{"formula": "Mo2NbTaW2 (010) surface", "sg": "#38", "case": "4.5 Å film", "xc": "DFT-PBEsol", "surface energy [J m-2]": 3.02}
{"formula": "Hg2SSe (11-20) surface", "sg": "#156", "case": "4.3 Å film", "xc": "HSEsol", "computed smallest direct gap [eV]": 2.286}
{"formula": "Pd3P", "sg": "Pnma", "case": "(010) surface, 11.1 Å film", "xc": "DFT-PBEsol", "surface energy [J m-2]": 1.49}
{"formula": "Co", "case": "(001) film, about 10 Å thick, with Pt for the outermost Co", "xc": "rVV10", "work function φ [eV]": 5.61}
{"formula": "CdS2Zn", "sg": "#160", "xc": "PET-OMAD-S (machine-learned potential)", "volume [A^3/atom]": 21.9}
{"formula": "CdPbSnTe3", "sg": "#156", "case": "neutral Te vacancy defect (Vac_Te) (next to 3 Pb and 3 Sn), 24-atom cell, from the pure elements", "xc": "DFT (LDA)", "remark": "doubtful", "formation energy E_f [eV]": 1.92}
{"formula": "Ge2SiSn (100) surface", "sg": "#31", "case": "6.2 Å film, hydrogen-capped", "xc": "DFT-PBEsol", "nucleus-to-nucleus film thickness excluding hydrogen atoms [Å]": 4.196, "smallest separation between two non-hydrogen atoms [Å]": 2.383}
{"formula": "Al2GaN3", "sg": "#164", "xc": "HSE06@PBE", "computed smallest direct gap [eV]": 5.482, "measured": "Al2GaN3 (alloy, P63mc): band gap = 4.87 eV (film, optical transmittance and reflectance)"}
{"formula": "copper chromium disulfide (CuCrS2)", "sg": "#160", "case": "substitutional Co on the Cr site (Co_Cr), under +3% of biaxial strain in the (0001) plane, 25% Co", "xc": "DFT-r2SCAN", "net magnetic moment of the simulation cell (spin only) [Bohr magnetons]": 9, "largest on-site spin moment [Bohr magnetons]": 2.782}
{"formula": "AlGaIn2O6", "sg": "#8", "xc": "DFT-PBE", "CBM effective mass [m_e]": 0.22}
{"formula": "Al3AsNP (11-20) surface", "sg": "#156", "case": "7.3 Å film", "xc": "DFT-r2SCAN", "average nearest-neighbor distance [Å]": 2.100, "separation of the film's two opposite outermost atomic planes [Å]": 6.571, "minimum distance between any two atoms [Å]": 1.809}
{"formula": "ferroelectric sodium nitrite (010) surface", "case": "5.4 Å film", "xc": "DFT-r2SCAN", "electron affinity [eV]": 3.78}
{"formula": "cubic strontium hafnium oxide", "case": "neutral Hf vacancy defect (Vac_Hf), 40-atom cell, from the pure elements", "xc": "DFT-PBE", "formation energy E_f [eV]": 16.29}
{"formula": "lead zirconate titanate 50/50 (Pb2ZrTiO6)", "sg": "#38", "case": "neutral O vacancy defect (Vac_O) (next to 2 Ti), 30-atom cell", "xc": "DFT-PBE", "average outward movement of the atoms coordinating the defect site [Å]": 0.164, "maximum host-atom displacement [Å]": 0.254}
{"formula": "1T-stannic selenide", "sg": "#164", "case": "freestanding sheet, 1 layer", "xc": "r²SCAN+rVV10", "electron affinity [eV]": 5.27, "measured": "SnSe2 (P-3m1): electron affinity = 5.18 eV (n-type)"}
{"formula": "GeSe2Sn", "case": "freestanding sheet", "xc": "revPBE", "remark": "doubtful: it relaxed to a cell whose proportions differ from the given one's by over 8%", "electron affinity [eV]": 3.24}
{"formula": "LaRhSi3", "sg": "I4mm", "case": "(100) surface, 4.3 Å film", "xc": "SevenNet-0 (machine-learned potential)", "surface energy [J m-2]": 1.01}
{"formula": "S7SeW4", "sg": "#156", "xc": "DFT (LDA)", "computed widest band gap in the vicinity of the Fermi level [eV]": 0.694, "computed HOMO-LUMO gap [eV]": 0.694}
{"formula": "hafnium titanate (HfTiO4)", "sg": "#18", "case": "(010)-oriented surface, 10.2 Å film", "xc": "DFT-PBEsol", "ionization potential [eV]": 6.78}
{"formula": "cadmium(II) telluride (CdTe)", "case": "(110) slab, about 9 Å thick, with Se for the outermost Te", "xc": "PBEsol+D3(BJ)", "ionization potential [eV]": 5.51}
{"formula": "LiCH3S3", "sg": "Pna21", "xc": "PBE+D3", "computed widest band gap in the vicinity of the Fermi level [eV]": 2.460, "computed HOMO-LUMO gap [eV]": 2.460}
{"formula": "Au3In2Sb5", "sg": "#160", "xc": "WC", "N(E) within ~0.2 eV of EF [states/eV per atom]": 0.584}
{"formula": "Ga3P2Sb (010) surface", "sg": "#44", "case": "18.2 Å film", "xc": "RPBE", "electron affinity [eV]": 3.79}
{"formula": "Al5As3P2", "sg": "#8", "xc": "DFT-PBEsol", "length of lattice vector a [Å]": 13.12, "unit-cell edge length b [Å]": 3.959, "lattice constant c [Å]": 9.688}